Calculated properties

Task: estimate the DFT-HSE06 result for neutral Ba on the Ti site in orthorhombic Ba₃Ti₂SnO₉ (space group Cmm2) (periodic cell with 30 atoms).
Answer: computed largest gap near E_F 4.774 eV and computed HOMO-LUMO gap 4.774 eV

Task: estimate the DFT (LDA) result for monoclinic GaAlAs₂ (space group Pm).
Answer: computed largest gap near E_F 0.998 eV and computed HOMO-LUMO gap 0.998 eV

Task: estimate the HISS result for a Sn-for-Sb substitution in orthorhombic K₂CuSb (space group Cmcm) (1 of 8 replaced).
Answer: computed largest gap near E_F 0.822 eV, computed HOMO-LUMO gap 0.000 eV, total spin moment per cell 1 μB and max. atomic spin moment m_s 0.182 μB

When undoped SiC (6H, P63mc) is measured, the band gap is 3.0 eV (UV-Vis-NIR transmission).
Q: What does DFT-HSE06 give for Ru substituting for Si (site 2 of 3) in 6H-SiC (space group P63mc) (1 in 24)?
A: The computed largest gap near E_F is 1.541 eV and the computed HOMO-LUMO gap is 1.541 eV.

Task: estimate the PBEsol0 result for the neutral vanadium self-interstitial in monoclinic ScVP₂O₈ (space group C2/m) (periodic cell with 36 atoms).
Answer: computed largest gap near E_F 1.986 eV, computed HOMO-LUMO gap 0.826 eV, total spin moment per cell 11 μB and max. atomic spin moment m_s 2.331 μB

Task: estimate the SCAN+rVV10 result for rhombohedral K₂TlGaF₆ (space group R3̄).
Answer: computed largest gap near E_F 5.021 eV and computed HOMO-LUMO gap 5.021 eV

In experiments on undoped MnF2 (rutile, P42/mnm), the band gap is 9.0 eV.
Task: estimate the RS-DDH result for a neutral Mn-site vacancy in cotunnite-type manganous fluoride (space group Pnma) (periodic cell with 24 atoms) (remark: not the ground state; doubtful).
Answer: computed largest gap near E_F 3.386 eV

Q: What does optB88-vdW give for an O-for-F substitution in rhombohedral NiRhF₆ (space group R3̄) (x_O = 4.17%) (remark: doubtful)?
A: The computed largest gap near E_F is 0.272 eV.

Q: What does DFT-r2SCAN give for tetragonal dicesium pentafluoroaluminate (Cs₂AlF₅) (space group P4/mmm)?
A: The computed largest gap near E_F is 6.626 eV and the computed HOMO-LUMO gap is 6.626 eV.

Q: What does DSH give for SrZrO3 (space group C2/m)?
A: The computed largest gap near E_F is 6.790 eV and the computed HOMO-LUMO gap is 6.790 eV.

When undoped PtS (P42/mmc) is measured, the band gap is 0.64 eV (thermal gap).
Task: estimate the DFT-HSE06 result for Al substituting for Pt (site 3 of 3) in PtS (space group P42/m) (1 in 16).
Answer: computed largest gap near E_F 1.124 eV and computed HOMO-LUMO gap 0.000 eV

Task: estimate the DD-r²SCANH result for a neutral Sn-site vacancy in tetragonal SnGeSi₂O₈ (space group P4̄) (periodic cell with 48 atoms).
Answer: computed largest gap near E_F 6.930 eV and computed HOMO-LUMO gap 6.930 eV

Q: What does DFT-HSE06 give for an As-for-Se substitution in triclinic Ge₆SSeTe₄ (space group P1) (1 of 4 replaced)?
A: The computed largest gap near E_F is 0.460 eV and the computed HOMO-LUMO gap is 0.000 eV.

Q: What does DFT-HSE06 give for trigonal FrAu₃Se₂ (space group P3̄m1)?
A: The computed largest gap near E_F is 2.827 eV and the computed HOMO-LUMO gap is 2.827 eV.

When undoped SrSnO3 (Pnma) is measured, the band gap is 3.93 eV.
Q: What does DFT-r2SCAN give for a Si-for-O substitution (3-fold site) in orthorhombic strontium tin oxide (SrSnO₃) (space group Imma) (1 of 18 replaced)?
A: The computed largest gap near E_F is 0.971 eV and the computed HOMO-LUMO gap is 0.359 eV.

Q: What does rev-vdW-DF2 give for a Ba-for-K substitution in tetragonal RbKMg₂H₆ (space group P4/mmm) (1 of 4 replaced)?
A: The computed largest gap near E_F is 2.380 eV and the computed HOMO-LUMO gap is 0.000 eV.